At the MACE-MPA-0 (machine-learned potential) level, ordered Sn0.125Si0.375Ge0.5 [Cm] (Cm ordering, 46% unlike pairs) shows an energy per atom referenced to the Cm-ordered phase with 42% unlike pairs of -3.821 meV atom⁻¹.
At the revTPSS level, Ag3In4 [I4/mmm] shows a near-Fermi-level density of states (DOS, window half-width ≈ 0.2 eV) of 0.348 states/eV per atom.
At the DFT (PBEsol) level, Cd2Sn2STe3 [Pmmm] (same cell size and shape as Ge2Sn2STe3) shows a nearest-neighbor distance averaged over all atoms of 2.911 Å and a mean bond length between the Cd site and its 6 nearest neighbours of 2.983 Å.
At the DFT (r2SCAN) level, MgCd3S2Se2 [Cm] (under biaxial strain of -1% in the (001) plane) shows a mh* (harmonic average over directions) of 0.353 m_e.
At the MACE-MPA-0 (machine-learned potential) level, Co5Ag2Cu [P3m1] shows a formation energy per atom of 0.25 eV atom⁻¹.
In experiments on ZrTiO4 (orthorhombic alpha-PbO2 type, disordered, Pbcn), the formation enthalpy is -2015 kJ/mol, or -3.481 eV/atom (powder, 298 K, oxide-melt solution calorimetry with tabulated oxide enthalpies). At the BLYP level, ordered Ti0.5Zr0.5O2 [R-3m] (remark: doubtful: it includes the strain energy of another functional's geometry) shows a formation energy per atom of -3.20 eV atom⁻¹.
According to DFT (r2SCAN), CrMnSe2 [Imm2] has a near-Fermi-level density of states (DOS, window half-width ≈ 0.2 eV) of 0.520 states/eV per atom, a spin polarisation near the Fermi level of 30.65 % and a largest on-site spin moment of 4.239 μ_B.
In experiments on SnO (P4/nmm), the smallest direct gap is 2.27 eV. At the hybrid DFT (HSE06) level, SnO [P63mc] shows a calculated Eg (direct) of 1.839 eV.
According to DFT (PBEsol), WTa5Cr2N8 [C2/m] has a formation energy per atom of -0.90 eV atom⁻¹.
According to DFT (LDA), Cs2In2Br3F3 [R3m] (+3.6% biaxial strain in the (0001) plane, other dimensions held) has an electron effective mass of 0.65 m_e.
In the lab, unstrained MnSi (cubic B20, P213) shows a saturation moment per atom of 0.2 μB (single crystal, SQUID magnetometry). At the DFT (r2SCAN) level, B20 MnSi [P213] (uniaxially strained by -0.8% along [111]) (remark: doubtful: the run may have ended in a false, metastable or unconverged electronic or spin state) shows a net magnetic moment μ of 0.92 μ_B/atom.
At the DFT (PBEsol) level, ordered Ga0.5Al0.5N [P3m1] (uniaxially strained by +1% along [0001]) (remark: without LO-TO splitting) shows a maximum zone-center phonon frequency (no LO-TO splitting) of 759 cm^-1.